Computed values

Task: estimate the HSE06+D3 result for Ag2HgSnTe4 in I-42m, no. 121.
Answer: theoretical least direct gap 0.38 eV, theoretical band gap with spin-orbit coupling 0.13 eV, density 6.75 g/cm³ and energy above competing phases 47 meV/atom

Task: estimate the r²SCAN+rVV10 result for La3GaSe6 in Cmc21, no. 36.
Answer: theoretical least direct gap 2.09 eV

Q: What does r²SCAN+rVV10 give for chalcopyrite GaAlAs2?
A: The theoretical least direct gap is 1.73 eV.

Task: estimate the HSE06 result for SrLaEuNbO6 in P-1.
Answer: theoretical least direct gap 1.71 eV

Q: What does HSE06 give for Ca2Al2O5 in Ima2, no. 46?
A: The theoretical least direct gap is 5.31 eV.

Task: estimate the r²SCAN0 result for Ca2Hf3O8 in C2/m, no. 12.
Answer: theoretical least direct gap 7.14 eV, density 6.80 g/cm³ and energy above competing phases 66 meV/atom

Q: What does r²SCAN give for Ag2GeS3 in Cmc21, no. 36?
A: The theoretical least direct gap is 1.12 eV.
Measurements on Ag2GeS3 (Cmc21) find a smallest direct gap of 2.13 eV (powder, UV-vis diffuse reflectance).

Q: What does r²SCAN give for Cu2In2TeS3 in C2, no. 5?
A: The theoretical least direct gap is 0.33 eV.

Q: What does HSE06 give for S in R-3, no. 148?
A: The theoretical least direct gap is 3.04 eV.

Task: estimate the HSE06 result for Zn3In2Te6 in C2, no. 5.
Answer: theoretical least direct gap 1.61 eV

Task: estimate the HSE06 result for Pb2SeS in R-3m, no. 166.
Answer: theoretical least direct gap 0.76 eV
In the lab, PbS0.5Se0.5 (alloy, Fm-3m) shows a band gap of 0.33 eV (300 K).

Q: What does HSE06 give for Ca2YbO3 in P-3m1, no. 164?
A: The theoretical least direct gap is 1.22 eV.